Calculated properties

## HfMoCN (P3m1)
PBE results
lattice constant a: 3.025 Å
lattice constant c: 5.565 Å

## LuNi4P2 (0 0 1) surface (P4_2/mnm), 3.5 Å thick film
PBEsol results
work function: 4.41 eV

## LuTaS2Se2 (Pm)
PET-OMat-S (machine-learned potential) results
remark: doubtful: it includes the strain energy of another functional's geometry
energy of formation: -1.22 eV per atom

## Sb2SSeTe, neutral Te monovacancy (V_Te) (3-fold site) in a sheet, supercell size: 20 atoms
PBEsol results
remark: doubtful
electron affinity: 4.58 eV

## HfZr2Se6 (R-3), freestanding sheet, 1L nanosheet
LDA results
remark: doubtful: it includes the strain energy of another functional's geometry
energy of formation: -1.32 eV per atom

## KRbHfCl6 (F-43m)
SevenNet-0 (machine-learned potential) results
energy of formation: -2.06 eV per atom

## Ru2CoNi3Al6 (0 1 0) surface (Cmmm), 6.2 Å thick film
r2SCAN+rVV10 results
surface energy: 2.28 J/m²

## ordered W0.6Mo0.4 (1 0 0) surface (C2/m), 6.5 Å thick film
PBE results
mean distance to the nearest neighbour: 2.619 Å
distance between the film's outermost nuclei: 4.878 Å
shortest distance between two atoms: 2.591 Å

## Nb3Sb (P42/mmc), Zr substituting for Nb (site 1 of 2), under -2.4% of biaxial strain in the (001) plane, 1 in 24
MACE-MPA-0 (machine-learned potential) results
substitution energy: 0.13 eV

## VN (F-43m)
PBEsol results
remark: doubtful: it includes the strain energy of another functional's geometry
energy of formation: -1.00 eV per atom
experiment: VN (cubic, Fm-3m): formation enthalpy = -217 kJ/mol

## LiBeIrCu (F-43m)
PBEsol results
remark: without LO-TO splitting
top optical phonon: 551 cm⁻¹

## GaP
PET-OMat-S (machine-learned potential) results
volume: 20.9 Å³ per atom
experiment: volume = 20.24 Å³/atom (diffraction)

## HfPtS4 (C2/m)
rev-vdW-DF2 results
calculated smallest direct gap: 0.807 eV

## ordered Al0.75Ga0.25P (P-43m), neutral P monovacancy (V_P), supercell size: 32 atoms
PBEsol results
calculated widest gap near the Fermi level: 1.017 eV
calculated gap between filled and empty levels: 0.000 eV

## CdHgZn3S5 (R3m), (11-20) surface, 5.9 Å film
PBEsol results
surface energy: 0.42 J/m²

## ordered Sc0.25In0.75N (Pm-3m), neutral Sc monovacancy (V_Sc), supercell size: 32 atoms
PBEsol results
mean outward shift of the defect site's first shell of neighbours: 0.156 Å
largest shift of a host atom: 0.156 Å

## GaSb (1 1 0) surface, 10.8 Å thick film
PBEsol+D3(BJ) results
remark: doubtful: it includes the strain energy of another functional's geometry
surface energy: 0.83 J/m²

## KNaTeO3 (P3)
LDA results
remark: doubtful: it includes the strain energy of another functional's geometry
energy of formation: -1.71 eV per atom

## zinc-blende HfC (F-43m), (110) surface, 14.3 Å film
revTPSS results
remark: doubtful: it includes the strain energy of another functional's geometry
surface energy: 2.08 J/m²
experiment: HfC (phase not stated): mean surface energy = 2.13 J/m² (1723 K, multiphase equilibrium)

## PtIn2 (Fm-3m)
SevenNet-l3i5 (machine-learned potential) results
volume: 22.7 Å³ per atom
experiment: volume = 21.37 Å³/atom (diffraction)

## Na6CuAgO4 (R-3)
PBEsol+U results
mean electron mass: 0.70 electron masses

## SnGe2N4 (0 1 0) surface (P2_1/m), 4.8 Å thick film
LDA results
ionization potential: 6.20 eV

## YNbO4 (P2/c)
HSE06@PBE results
calculated smallest direct gap: 5.774 eV
experiment: YNbO4 (C2/c): band gap = 4.1 eV (powder, absorption edge and luminescence excitation)

## rutile WO2 (P42/mnm)
PBEsol results
energy of formation: -1.97 eV per atom
experiment: WO2 (monoclinic, P21/c): formation enthalpy = -590 kJ/mol